DFT results

* Ta$_{3}$Hf$_{2}$W$_{3}$ (#71): HISS computed energy band gap 0.00 eV
* Pd4CuIn (F-43m), on the lattice of Ni4CuIn: MS-PBEl computed energy band gap 0.00 eV
* ordered PtSi$_{0.25}$Ge$_{0.75}$ (#6), +1% biaxial strain in the (100) plane: r²SCAN computed energy band gap 0.00 eV
* Pt$_{2}$Al$_{3}$ (#164), +2% uniaxial strain along [11-20], other dimensions held: PBEsol computed energy band gap 0.00 eV
* Cs4Pd2Te3Se (Pm): HSE06 computed energy band gap 1.81 eV
* Ba2ZnS3 (Pnma), +1.6% biaxial strain in the (001) plane: HSE06 computed energy band gap 2.91 eV; vs measured: unstrained Ba2ZnS3 (Pnma): band gap 3.18 eV (powder, optical absorption spectrum)
* Zr2PtNiSi4 (Pm), +3% biaxial strain in the (100) plane: AM05 computed energy band gap 0.00 eV
* Nb4InAlC2 (P-6m2), on the lattice of V4InAlC2: MS2 computed energy band gap 0.00 eV
* PbSbF5 (Cc): HSE06 computed energy band gap 5.59 eV
* AlGaV$_{2}$O$_{8}$ (#8): HSE06 computed energy band gap 3.69 eV
* TiMoTaO$_{6}$ (#163), -3% uniaxial strain along [11-20]: HSE06 computed energy band gap 1.58 eV
* AuIn (Pnma), +1.2% uniaxial strain along [100]: r²SCAN computed energy band gap 0.00 eV; vs measured: unstrained AuIn (phase not stated): band gap 0 eV (a metal, no gap)